Calculations on a substitutional B impurity at the Ge site in half-Heusler ZrNiGe [No. 216] (on 1 of 8 sublattice sites) with r²SCAN yield a unit-cell edge length a of 5.824 angstrom, an average distance from the dopant site to its 4 nearest neighbors of 2.496 angstrom and a change in cell volume per atom of -1.655 %. With HSE, we obtain for a substitutional Re impurity at the Al site (4-fold site) in theta-Al2O3 (x_Re = 6.25%) a unit-cell edge length a of 11.55 angstrom, a unit-cell edge length b of 2.902 angstrom, a c of 5.817 angstrom, an average distance from the dopant site to its 4 nearest neighbors of 2.015 angstrom and a change in cell volume per atom of 0.640 %. Calculations on Y2Mo2O7 [No. 141] with GGA-PBEsol yield a unit-cell edge length a of 7.217 angstrom and a c of 10.21 angstrom. Calculations on Pb substituting for Si in A15 V3Si [Pm-3n] (25% Pb) with r²SCAN yield a unit-cell edge length a of 4.762 angstrom, an average distance from the dopant site to its 12 nearest neighbors of 2.778 angstrom and a change in cell volume per atom of 5.478 %. With r²SCAN, we obtain for WO3 [Pm-3m] a unit-cell edge length a of 3.796 angstrom. As measured, it has a = 3.772 Å (powder). Calculations on Pd substituting for Cu in Cu2HgSnS4 [I-42m] (1 in 10) with r²SCAN yield a unit-cell edge length a of 5.597 angstrom, a c of 10.97 angstrom, an average distance from the dopant site to its 4 nearest neighbors of 2.400 angstrom and a change in cell volume per atom of 0.673 %. With GGA-PBEsol, we obtain for a (101)-oriented slab of PdAuAl4 (parent-cubic {111} orientation, with a thickness of about 14 Å) a unit-cell edge length a of 4.181 angstrom, a unit-cell edge length b of 7.327 angstrom, a mean nearest-neighbour distance of 2.530 angstrom and a thickness excluding van der Waals radii of 11.58 angstrom. With GGA-PBEsol, we obtain for FrAgS [No. 63] a unit-cell edge length a of 7.141 angstrom, a unit-cell edge length b of 9.104 angstrom and a c of 6.326 angstrom. Calculations on a substitutional Ti impurity at the Ta site (site 1 of 2) in Ta2NbVO10 [No. 38] (on 1 of 4 sublattice sites) with r²SCAN yield a unit-cell edge length a of 7.034 angstrom, a unit-cell edge length b of 7.033 angstrom, a c of 9.271 angstrom, an average distance from the dopant site to its 5 nearest neighbors of 1.902 angstrom and a change in cell volume per atom of 0.689 %. With r²SCAN, we obtain for a substitutional In impurity at the Zn site (site 2 of 3) in Zn2SiO4-V [No. 74] (on 1 of 8 sublattice sites) a unit-cell edge length a of 5.806 angstrom, a unit-cell edge length b of 11.62 angstrom, a c of 8.582 angstrom, an average distance from the dopant site to its 6 nearest neighbors of 2.202 angstrom and a change in cell volume per atom of 4.640 %. Calculations on VSn4Se10 [No. 12] with rVV10 yield a unit-cell edge length a of 23.45 angstrom, a unit-cell edge length b of 3.878 angstrom, a c of 9.028 angstrom, a density of 5.649 g/cm³, a mean nearest-neighbour distance of 2.705 angstrom and a cell angle beta (conventional cell) of 109.6 °. Calculations on a substitutional Te impurity at the Se site (6-fold site) in Sc6ZrSe8 [No. 139] (on 1 of 16 sublattice sites) with r²SCAN yield a unit-cell edge length a of 7.724 angstrom, a c of 10.95 angstrom, an average distance from the dopant site to its 6 nearest neighbors of 2.866 angstrom and a change in cell volume per atom of 2.064 %. Calculations on a (0001)-oriented slab of Mn2Bi3 (~9 Å thick) with GGA-PBEsol yield a unit-cell edge length a of 6.888 angstrom, a mean nearest-neighbour distance of 2.666 angstrom and a thickness excluding van der Waals radii of 8.065 angstrom. Calculations on a substitutional Bi impurity at the Sb site in BaLaPd2Sb2 [No. 164] (on 1 of 8 sublattice sites) with r²SCAN yield a unit-cell edge length a of 4.623 angstrom, a c of 9.105 angstrom, an average distance from the dopant site to its 3 nearest neighbors of 2.740 angstrom and a change in cell volume per atom of 0.648 %. With r²SCAN, we obtain for Nb4B2SnAs [No. 187] a unit-cell edge length a of 3.347 angstrom and a c of 12.93 angstrom. With HSE, we obtain for Rb2MnHgCl6 [No. 148] (remark: not the ground state) a unit-cell edge length a of 7.358 angstrom, a c of 17.75 angstrom, a density of 3.825 g/cm³, a mean nearest-neighbour distance of 2.718 angstrom and a smallest interatomic separation of 2.541 angstrom. Calculations on a substitutional S impurity at the Se site (site 1 of 3) in Cd4Se3Te [No. 7] (on 1 of 12 sublattice sites) with r²SCAN yield a unit-cell edge length a of 8.427 angstrom, a unit-cell edge length b of 7.623 angstrom, a c of 8.422 angstrom, an average distance from the dopant site to its 4 nearest neighbors of 2.576 angstrom and a change in cell volume per atom of -0.783 %. With r²SCAN, we obtain for Rh4CuZnGa2 [No. 123] a unit-cell edge length a of 4.212 angstrom and a c of 5.952 angstrom. Calculations on a substitutional S impurity at the Se site (next to 5 Ag and 1 Te) in Ag4TeSe5 [No. 87] (on 1 of 15 sublattice sites) with r²SCAN yield a unit-cell edge length a of 8.844 angstrom, a c of 5.559 angstrom, an average distance from the dopant site to its 6 nearest neighbors of 2.751 angstrom and a change in cell volume per atom of -0.500 %. With GGA-PBEsol, we obtain for As substituting for S in zinc-blende CdS [F-43m] (1 in 16) a unit-cell edge length a of 5.847 angstrom, an average distance from the dopant site to its 4 nearest neighbors of 2.565 angstrom and a change in cell volume per atom of 0.736 %. Calculations on MoNi2Al [No. 123] with r²SCAN yield a unit-cell edge length a of 2.682 angstrom and a c of 6.830 angstrom. Calculations on a substitutional Ge impurity at the Si site in PtNiSi [No. 129] (on 1 of 8 sublattice sites) with r²SCAN yield a unit-cell edge length a of 3.566 angstrom, a c of 6.020 angstrom, an average distance from the dopant site to its 9 nearest neighbors of 2.499 angstrom and a change in cell volume per atom of 0.934 %. Calculations on a substitutional Na impurity at the In site in chalcopyrite AgInSe2 [No. 122] (on 1 of 8 sublattice sites) with r²SCAN yield a unit-cell edge length a of 6.086 angstrom, a c of 12.15 angstrom, an average distance from the dopant site to its 4 nearest neighbors of 2.775 angstrom and a change in cell volume per atom of 0.156 %. With r²SCAN, we obtain for Rh5NiAl4 [No. 123] a unit-cell edge length a of 2.973 angstrom and a c of 14.78 angstrom.